Calculated properties

Task: estimate the PBEsol result for TlAsSe2 (P21/c).
Answer: cell volume per atom 26 Å3/atom
In the lab, it shows a volume of 27.29 Å³/atom (293 K, diffraction).

Q: What does revPBE+D3 give for C15 ZrFe2 (Fd-3m)?
A: The cell volume per atom is 14 Å3/atom.
When ZrFe2 (Fd-3m) is measured, the volume is 14.83 Å³/atom (diffraction).

Q: What does r2SCAN give for ytterbium hexaboride (Pm-3m)?
A: The cell volume per atom is 10 Å3/atom.

Task: estimate the PBEsol result for Fe2VSn (Fm-3m).
Answer: cell volume per atom 13 Å3/atom
As measured, Fe2VSn (Fm-3m) has a volume of 13.23 Å³/atom (diffraction).

Q: What does B3LYP give for zircon-type yttrium arsenate?
A: The cell volume per atom is 13 Å3/atom.
In the lab, YAsO4 (I41/amd) shows a volume of 12.40 Å³/atom (diffraction).

Task: estimate the BLYP result for Rh2FeSn (I4/mmm).
Answer: cell volume per atom 16 Å3/atom

Task: estimate the BEEF-vdW result for thorium oxyselenide (P4/nmm).
Answer: cell volume per atom 20 Å3/atom
As measured, it has a volume of 18.88 Å³/atom (100 K, diffraction).

Task: estimate the PBE result for 1T-titanium disulfide (P-3m1).
Answer: cell volume per atom 22 Å3/atom
Experimentally, TiS2 (P-3m1) has a volume of 18.96 Å³/atom (diffraction).